We ran MACE-MPA-0 (machine-learned potential) on Co2ZrSiGe [Cmme] (2 + 2 superlattice) and found that its enthalpy of formation is -0.6 eV atom⁻¹.

We ran PET-MAD-S 1.6 (machine-learned potential) on B8 AlAs and found that its G_Hill is 28.69 GPa, its E_VRH is 77.79 GPa, its elastic constant C11 is 143.4 GPa, its elastic constant C12 is 63.62 GPa, its elastic constant C13 is 58.13 GPa and its elastic constant C33 is 162.4 GPa. Measurements on AlAs (F-43m) find a shear modulus of 44 GPa and a Young's modulus of 116 GPa.

When BeMgCa2Sb2H2 [P3m1] (1/1 SL) is calculated with CAM-B3LYP, the theoretical energy gap is 4.2 eV.

We ran DFT-r2SCAN on CuAsSe [Pnma] and found that its atomic volume is 21 Å^3/atom. Experimentally, CuAsSe (Pbcn) has a volume of 21.29 Å³/atom (diffraction).

We ran DFT (LDA) on RhCoMoTa [Pmmm] and found that its theoretical energy gap is 0.0 eV.

When MnP-type PdGe [Pnma] is calculated with DFT-HSE06, the enthalpy of formation is -0.6 eV atom⁻¹.

When rock-salt CdO is calculated with DFT-PBEsol, the atomic volume is 13 Å^3/atom. In experiments on CdO (Fm-3m), the volume is 12.95 Å³/atom (diffraction).

We ran PET-OMat-S (machine-learned potential) on D022 VPd3 [I4/mmm] and found that its enthalpy of formation is -0.3 eV atom⁻¹.